* MoReS₂Se₂ in P-6m2, #187, 6 GPa: PBE+D3(BJ) volume 16.9 Å³ per atom
* Nb₃Mo₃Al₂ in R32, #155: PBE volume 16.5 Å³ per atom
* Cu₃V₂Sb₄ in P6₃/mmc, #194: PBE lattice constant a 8.582 Å, lattice constant c 5.300 Å
* Pb₂NiWO₆ in Fm-3m, #225, uniaxial [001] strain of +2%, laterally clamped: PBEsol (remark: doubtful) electron effective mass 0.72 electron masses
* Au₇Ag in Pmmm, #47, -0.75% [001] uniaxial strain: EAM (force field) energy relative to the unstrained cell 0.136 meV/atom, uniaxial stress, positive in tension -0.336 GPa
* ordered AlP₀.₄As₀.₆ in Imm2, #44: PET-MAD-S 1.6+D3(BJ) (machine-learned potential) formation energy -0.64 eV per atom
* InGa3S4 in P3m1, on the lattice of InGa3Se4: PBE+D3(BJ) calculated smallest direct gap 0.697 eV
* ordered Zr₀.₄Ti₀.₆N in I4/mmm, #139, under biaxial strain of -0.75% in the (001) plane: PBEsol lattice constant a 3.068 Å, lattice constant c 21.90 Å, density 6.380 g/cm³, mean distance to the nearest neighbour 2.121 Å, shortest distance from Zr to its first shell of neighbours 2.170 Å, longest distance from Zr to its first shell of neighbours 2.229 Å
* ordered In₀.₅Ga₀.₅Se₀.₅Te₀.₅, 2D sheet: rSCAN (remark: doubtful) electron affinity 4.57 eV
* CuPt-ordered InP₀.₅As₀.₅, +1% [0001] uniaxial strain: GFN1-xTB (tight binding) (remark: without LO-TO splitting) highest zone-center phonon 325 cm⁻¹
* ordered LaBr₁.₅I₁.₅ in P-6, #174: PBE volume 36.3 Å³ per atom
* hcp Co: LDA density of states within about 0.2 eV of the Fermi level 0.802 states/eV per atom, mean Fermi velocity 3.954 10⁵ m/s, spin polarisation near the Fermi level -62.52 %, largest spin moment on one atom 1.588 μB; vs measured: ordered moment = 1.71 μB (powder, for Co)
* Cd₃Pb₃S₅Se in P3m1, #156: PBE (remark: doubtful: it includes the strain energy of another functional's geometry) formation energy -0.50 eV per atom
* TiSi in Cmmm, #65, under biaxial strain of +3% in the (001) plane: r²SCAN lowest optical phonon at the zone centre (negative if imaginary) 132.4 cm⁻¹
* YSc₄N₅ in R-3m, #166: r²SCAN (remark: without LO-TO splitting) highest zone-center phonon 647 cm⁻¹
* GaSe, 2D sheet, +2.4% in-plane biaxial strain: HSE06@PBE ionization energy 6.18 eV
* RuNiCu₂ in Cm, #8, under biaxial strain of -1% in the (100) plane: PET-OMat-S (machine-learned potential) volume 12.0 Å³ per atom
* CuGaW₂O₈ in P2, #3, under biaxial strain of +1.5% in the (001) plane: PBE calculated band gap 0.62 eV
* BiScO3 in Pm-3m: r²SCAN volume 13.3 Å³ per atom; vs measured: BiScO3 (C2): volume = 13.73 Å³/atom (diffraction)
* Ta₂Nb₂WP₅ in R-3m, #166: PBEsol formation energy -0.41 eV per atom
* ordered Ba₀.₅Sr₀.₅ZrO₃ in P4/mmm, #123: r²SCAN formation energy -3.57 eV per atom
* Hf₃Nb₃C₂N₄ in Cm, #8: optB88-vdW formation energy -1.53 eV per atom
* Ir3RhAl4 in Im-3m: PBE density 11.96 g/cm³, mean distance to the nearest neighbour 2.609 Å, lattice constant a 6.025 Å, mean distance from the Ir site to its 8 nearest neighbours 2.609 Å
* TiMo₂SnTe₈ in C2/m, #12: optB86b-vdW density of states within about 0.4 eV of the Fermi level 0.572 states/eV per atom
* Hf₂Ta₃WC₆ in Cm, #8: PBE shortest distance from Hf to its first shell of neighbours 2.253 Å, longest distance from Hf to its first shell of neighbours 2.317 Å
* WSeTe in P6₃mc, #186, under biaxial strain of -2.25% in the (0001) plane: PBE+D3(BJ) energy relative to the unstrained cell 14.19 meV/atom, mean in-plane stress, positive in tension -4.803 GPa
* InNO₄ in P3₁21, #152: MS2 electron effective mass 0.32 electron masses
* 1T-HfSe₂ in P-3m1, #164: PBE+D3(BJ) bulk modulus 37 GPa
* ordered Hf₀.₅Zr₀.₅Se₂ in P-4m2, #115: PW91 (remark: doubtful: the gap is so narrow that the bands may be inverted) electron effective mass 0.44 electron masses
* WBiI in P-6m2, #187: r2SCAN+rVV10 density of states within about 0.2 eV of the Fermi level 0.933 states/eV per atom
* KCo₂SbAs in I4mm, #107, -0.75% [001] uniaxial strain: PBEsol lattice constant a 3.797 Å, lattice constant c 14.17 Å, density 5.750 g/cm³, mean distance to the nearest neighbour 2.522 Å, shortest distance from Sb to its first shell of neighbours 2.469 Å, longest distance from Sb to its first shell of neighbours 2.469 Å
* Hf₂TiSiO₈ in Cmm2, #35: PBE lattice constant a 6.545 Å, lattice constant b 6.599 Å, lattice constant c 6.093 Å, density 7.079 g/cm³, mean distance to the nearest neighbour 1.907 Å